| Compound | Space group | Case | Functional | Remark | Result | experiment |
|---|---|---|---|---|---|---|
| CuAl2-type Ta₂Ni | I4/mcm, No. 140 | - | MS2 | - | density of states within about 0.2 eV of the Fermi level 0.961 states/eV per atom | - |
| ordered Zr₀.₂₅Ti₀.₇₅N | Pm3̄m, No. 221 | uniaxial ε_[001] = +2%, ε⊥ = 0 | RPBE | - | theoretical band gap 0.0 eV | - |
| Zr₃Ge₃N₈ | C2, No. 5 | (100) biaxial strain, ε = +1% | SevenNet-l3i5 (machine-learned potential) | - | energy relative to the unstrained cell 1.336 meV/atom; mean in-plane stress, positive in tension 1.631 GPa | - |
| AlB3N3Sb | Pmm2 | - | r²SCAN+D3(BJ) | - | density 3.622 g/cm³; mean distance to the nearest neighbour 1.583 Å; lattice constant a 2.846 Å; lattice constant b 6.731 Å; lattice constant c 5.342 Å; mean distance from the Sb site to its 3 nearest neighbours 2.007 Å | - |
| WMoS4 | - | sheet | DFT-PBEsol | - | work function 5.7 eV | - |
| AuI (gold(I) iodide) | P4₂/ncm, No. 138 | (001) biaxial strain, ε = +4.5% | PET-OMat-S+D3(BJ) (machine-learned potential) | - | energy relative to the unstrained cell 5.882 meV/atom; mean in-plane stress, positive in tension 0.587 GPa | - |
| ordered Hf₀.₅Zr₀.₅N | P6̄m2, No. 187 | -2.25% uniaxial strain parallel to [11̄00] | DFT-PBEsol | doubtful | mean Fermi velocity 4.890 10⁵ m/s | - |
| ZnGePAs | R3m, No. 160 | (0001) biaxial strain, ε = +1% | DFT-PBE | - | density of states within about 0.2 eV of the Fermi level 0.224 states/eV per atom; mean Fermi velocity 4.200 10⁵ m/s; energy relative to the unstrained cell 1.789 meV/atom; mean in-plane stress, positive in tension 1.364 GPa | - |
| RuNi₂Ga | Fm3̄m, No. 225 | - | DFT-PBEsol | - | net magnetic moment 0.3 μB per atom | - |
| antifluorite magnesium plumbide | - | -2% uniaxial strain parallel to [110] | r²SCAN+D3(BJ) | - | volume 26 Å³ per atom | unstrained Mg2Pb (Fm-3m): volume = 26.62 Å³/atom (diffraction) |
| B3 aluminum phosphide | - | - | MACE-MPA-0 (machine-learned potential) | - | bulk modulus 96 GPa | bulk modulus = 95 GPa |
| ordered Cd₀.₅Hg₀.₅S | P4̄m2, No. 115 | - | PET-OMat-S (machine-learned potential) | - | shear modulus (Hill average) 17.17 GPa; Young's modulus (Hill average) 46.33 GPa; elastic constant C11 80.32 GPa; elastic constant C12 28.79 GPa; elastic constant C13 44.57 GPa; elastic constant C33 63.29 GPa | - |
| CoNi₂Al₃ | P4/mmm, No. 123 | +2.25% [100]/[001] shear strain | MEAM (force field) | doubtful: it relaxed to a cell whose proportions differ from the given one's by over 8% | energy relative to the unstrained cell 2.267 meV/atom; shear stress 2.707 GPa | - |
| Sn₃Ge₂Si | P3m1, No. 156 | - | DFT-PBEsol | - | density of states within about 0.2 eV of the Fermi level 0.152 states/eV per atom | - |
| Hf₃Si₃N₈ | Pm, No. 6 | - | PET-MAD-S 1.6 (machine-learned potential) | - | volume 13 Å³ per atom | - |
| Sb4Te3Se3 | Cm | -2.25% biaxial strain in the (001) plane | PET-OMAD-S (machine-learned potential) | - | energy relative to the unstrained cell 3.991 meV/atom; mean in-plane stress, positive in tension -1.036 GPa | - |